According to rev-vdW-DF2, YPo (P63/mmc, no. 194) has a formation energy of -0.97 eV per atom.
According to HSE06, Rh6SnPb (Cm, no. 8) has a density of states within about 0.4 eV of the Fermi level of 0.757 states/eV per atom.
At the r2SCAN+D3(BJ) level, C14H22Cl2Cu2N4O2 (P-1, no. 2) (external pressure of 6 GPa) shows a lowest optical phonon at the zone centre (negative if imaginary) of 42.86 cm⁻¹.
According to PBEsol, VPd3 (Fmmm, no. 69) (-1% isotropic strain within the (001) plane) has a volume of 13.9 Å³ per atom. When unstrained VPd3 (I4/mmm) is measured, the volume is 14.34 Å³/atom (diffraction).
According to rMS-RPBEl, CrAl (Fd-3m, no. 227) has a volume of 13.8 Å³ per atom.
According to r2SCAN, Ti2ZrTaW4Si4 (Amm2, no. 38) (cell parameters taken from Hf2ZrTaW4Si4) has a mean distance to the nearest neighbour of 2.592 Å and a mean distance from the Ti site to its 15 nearest neighbours of 3.008 Å.
According to HSE06+D3(BJ), C10H24Cu2N4O8 (P-1) (at 8 GPa) (remark: not the ground state) has a largest spin moment on one atom of 0.692 μB.
At the N12 level, Ba5Ga5Cd (P-6m2, no. 187) shows a volume of 30.7 Å³ per atom.
At the PBEsol level, SrLa2HfO6 (R-3) shows an elastic constant C13 of 39.97 GPa, an elastic constant C33 of 143.2 GPa, an elastic constant C44 of 43.59 GPa, a Poisson's ratio (Hill average) of 0.275, a longitudinal speed of sound in a polycrystal of 4.988 km/s and a transverse speed of sound in a polycrystal of 2.779 km/s.
At the OFR2 level, LiBi4Ta3O14 (C2/c, no. 15) shows a theoretical band gap of 3.30 eV. As measured, it has an optical gap of 3.5 eV.
According to r2SCAN+SOC, ordered Hf0.5Ti0.5VSi2 (Pmmm, no. 47) has a theoretical band gap of 0.00 eV.
At the r2SCAN level, Y2Ir6B (Fm-3m) (+1% biaxial strain in the (001) plane) shows a density of states within about 0.2 eV of the Fermi level of 0.436 states/eV per atom, an energy relative to the unstrained cell of 3.750 meV/atom and a mean in-plane stress, positive in tension of 3.827 GPa.
According to PBEsol, IrPt4Ag3 (P3m1) has a formation energy of 0.10 eV per atom.
According to WC, BeZnGe2N4 (I-4, no. 82) has a theoretical band gap of 2.55 eV.
According to mBEEF, C10H6I2N2O4 (P-1, no. 2) has a theoretical smallest direct gap of 1.546 eV.
According to r2SCAN+D3(BJ), Cu2NCl (P-6m2, no. 187) has a magnetic moment of 0.23 μB per atom.